First-principles data

compound & symmetry & system & theory & remark & theoretical smallest direct gap [eV] & measured \\
\hline
GaScO3 (gallium scandium oxide) & Cm, no. 8 & +5.4% shear deformation between [001] and [010] & BLYP & - & 3.036 & - \\
Pb2HfTiO6 (lead hafnium titanium oxide) & P4/mmm, no. 123 & - & HSEsol & - & 2.853 & - \\
wurtzite indium nitride & - & biaxially strained by +3% in the (0001) plane & HSE06 & doubtful: the step to a band edge, which was taken from another method's bands, may not hold here & 0.374 & unstrained InN (P63mc): band gap 0.7 eV (photoluminescence) \\
B2 rubidium chloride & - & +3.6% uniaxial deformation along [110] & HSE06@PBE & - & 6.409 & unstrained RbCl (Fm-3m): band gap 8.3 eV \\